Simulation summary

Nd2Mn3CuGe4 (P-4m2); r²SCAN; cell volume per atom: 18.6 Å^3/atom
(110)-oriented PbB4O7 surface (Pmn2_1); r2SCAN+rVV10; surface formation energy: 1.07 J/m²
Ti4CN3 (R-3m); time-dependent r2SCAN; energy loss at the strongest EEL peak by time-dependent density functional theory: 25.0 eV
Co7Ni3 (Amm2); GGA-PBEsol; maximum on-site magnetic moment: 1.71 Bohr magnetons; volume magnetization μ_0M: 1.50 T; abs(P(E_F)): 71 %; E(lowest non-FM order) − E(FM): 45 meV per magnetic atom
Zn2AlO2N (Cmc2_1); DD-RSH-CAM with spin-orbit coupling; calculated bandgap energy: 4.40 eV
TlYTe2 (R-3m); r2SCAN+rVV10; LTC in the direction of easiest heat flow at 300 K from the phonon Boltzmann equation at the r2SCAN level: 1.42 W/m-K
CsHgBr3 (P3_121); HSE06; calculated bandgap energy: 2.11 eV [experiment: CsHgBr3 (trigonal noncentrosymmetric, P32): band gap = 3.0 eV (powder, UV-vis diffuse reflectance)]
α-quartz-type GaAsO4 (P3121); r²SCAN; crystal density: 4.20 g/cm^3; decomposition energy (negative if stable): -60 meV/atom; cohesion energy: 4.50 eV per atom [experiment: density = 4.2 g/cm³ (hexagonal, calculated from X-ray cell)]